DFT results

crystal; space group; case; method; remark; result; lab value
La2Au4Zn2GaSn; C222; -; DFT-r2SCAN; -; formation energy per atom -0.66 eV/atom; -
Ba2AuP; R-3m; -; MACE-MPA-0 (machine-learned potential); without LO-TO splitting; highest phonon wavenumber at q = 0 (without LO–TO splitting) 176 1/cm; -
Cu3AuF8; C2/m; -; r2SCAN+rVV10; not the ground state; V/N 12.2 A^3/atom; -
Y3AgAu2Cu3In3; Imm2; -; DFT-PBEsol; -; V/N 19.1 A^3/atom; -
RbCrF6; R-3; -1.2% biaxial strain in the (0001) plane; LDA+U; -; "maximum atom-resolved spin moment 1.065 μ_B; strain energy per atom 1.726 meV/atom; average in-plane normal stress (+ tensile, − compressive) -1.007 GPa"; -
HfTiW; Imma; -; DFT-r2SCAN; -; V/N 18.3 A^3/atom; -
GaAl3As3Sb; P3m1; -; PET-MAD-S 1.6 (machine-learned potential); -; bulk modulus B0 62 GPa; -
MgTiN2; R-3m; -; WC; doubtful: it includes the strain energy of another functional's geometry; formation energy per atom -1.44 eV/atom; -
BaLa2SnO6; R3; ε_[0001] = +3%, uniaxial; DFT-PBEsol; -; total (electronic + ionic) dielectric constant 19.8; -
Be2Mg2Se3Te; R3m; ε_[1-100] = +2%, uniaxial; DD-RSH-CAM; -; computed band gap 2.58 eV; -
AgAlSe2; P3m1; ε_[1-100] = +0.75%, uniaxial; DFT-PBEsol; -; V/N 21.0 A^3/atom; unstrained AgAlSe2 (I-42d): volume = 23.83 Å³/atom (diffraction)
WMoGe4; P4/mmm; -; PBEsol+DMFT; -; computed band gap 0.00 eV; -